Simulation summary

trigonal W3MoSi2C6 (P3m1) / MACE-MPA-0 (machine-learned potential) / mean atomic volume: 11.8 Å³/atom
Sn5S2Se2Te (R3m) / DFT (PBEsol) / C44: 50.31 GPa / VRH Poisson's ratio: 0.261 / isotropic aggregate V_P: 4.030 km s⁻¹ / v_t (polycrystal): 2.292 km s⁻¹ / θ_D^el: 255.8 K
BaLa2Cu (P4mm) / HSE06 hybrid DFT / lowest optical phonon frequency at Γ (imaginary shown as negative): 40.80 cm^-1
PtGaAgZn (P4mm) / vdW-DF3-opt2 / formation energy from the elements: -0.14 eV/atom
Al2BAs3 (I-4m2), on the lattice of Al2BP3 / r2SCAN meta-GGA / lowest optical phonon frequency at Γ (imaginary shown as negative): 67.92 cm^-1
trigonal NbWTiC3 (P3m1), at the lattice parameters of NbWSiC3 / r2SCAN meta-GGA / mean nearest-neighbor separation: 1.988 Å / mean bond length between the Ti site and its 4 nearest neighbours: 1.998 Å
LiBaInBi2 (I-4m2) / r2SCAN meta-GGA / calculated band gap: 0.00 eV
monoclinic ordered Hf0.5Zr0.5V5 (C2/m), +0.8% (001) biaxial strain / HSE06 hybrid DFT / calculated band gap: 0.00 eV
tetragonal zinc diphosphide (ZnP2) (I4122) / DFT-LDA / CBM effective mass: 0.26 mₑ
cubic Ir2Si (Fm-3m) / PET-OMat-S (machine-learned potential) / formation energy from the elements: -0.46 eV/atom
tetragonal CsNaOsO4 (I-4) / r2SCAN meta-GGA / lattice parameter along the a axis: 6.378 Å / c: 8.043 Å / mass per unit volume: 4.163 g/cm^3 / mean nearest-neighbor separation: 2.055 Å
chalcopyrite cadmium germanium phosphide, ε_[001] = -1.5%, uniaxial / PET-OMat-S (machine-learned potential) / strain energy E_s: 0.867 meV atom⁻¹ / uniaxial stress (tension positive): -0.800 GPa
tetragonal CaSc2Pt3 (P4/mmm) / vdW-DF / mean atomic volume: 19.9 Å³/atom
rhombohedral Al3PO7 (R3m) / PET-OMat-S (machine-learned potential) (remark: without LO-TO splitting) / top zone-centre optical mode: 1143 cm^-1
monoclinic Zr2Te3SeCl4 (Cm) / DFT (PBEsol) (remark: doubtful: it relaxed to a cell whose proportions differ from the given one's by over 8%) / lowest optical phonon frequency at Γ (imaginary shown as negative): 57.77 cm^-1
orthorhombic osmium diboride, -2% (001) biaxial strain / r2SCAN meta-GGA / total EPC strength λ: 0.428 / 300 K electron mean free path: 8.332 nm [observed: unstrained OsB2 (orthorhombic, Pmmn): electron–phonon coupling constant = 0.41 (ceramic, by McMillan's formula, heat capacity and Tc)]
orthorhombic PdNi2AgSn2 (Cmmm), +0.8% (100) biaxial strain / HSE12s / calculated band gap: 0.00 eV
orthorhombic CoPdSi2 (Pmc21), at the lattice parameters of IrPdSi2 / HSE06 hybrid DFT / calculated band gap: 0.00 eV
CdHg4Se3Te2 (Imm2), +1.6% biaxial strain in the (001) plane / PET-OMat-S (machine-learned potential) / lowest optical phonon frequency at Γ (imaginary shown as negative): 20.43 cm^-1
tetragonal ordered Ge0.375Si0.625 (P-4m2), +1.2% (110) biaxial strain / Tersoff (force field) / mean atomic volume: 21.2 Å³/atom
hexagonal Hf2ZrRuN4 (P-6m2) / PET-MAD-S 1.6 (machine-learned potential) / formation energy from the elements: -1.16 eV/atom
orthorhombic ordered Ta0.5Nb0.5Ni3 (Cmmm) / r2SCAN meta-GGA / near-Fermi-level density of states (DOS, window half-width ≈ 0.4 eV): 0.449 states/eV per atom / Voigt–Reuss–Hill shear modulus: 99.61 GPa / Young's modulus E in the Hill approximation: 261.9 GPa / Γ-point frequency of the computational cell's topmost phonon branch: 264.0 cm^-1 / energy of mixing ΔE_mix (reference states: TaNi3 and NbNi3, both in space group I4/mmm): 0.279 meV atom⁻¹ / VRH Poisson's ratio: 0.315
tetragonal Sc2CrAuC (P4/mmm), pressure: 4 GPa / r2SCAN meta-GGA / lowest optical phonon frequency at Γ (imaginary shown as negative): 81.04 cm^-1
triclinic InPS2Se2 (P1) / r2SCAN meta-GGA / formation energy from the elements: -0.43 eV/atom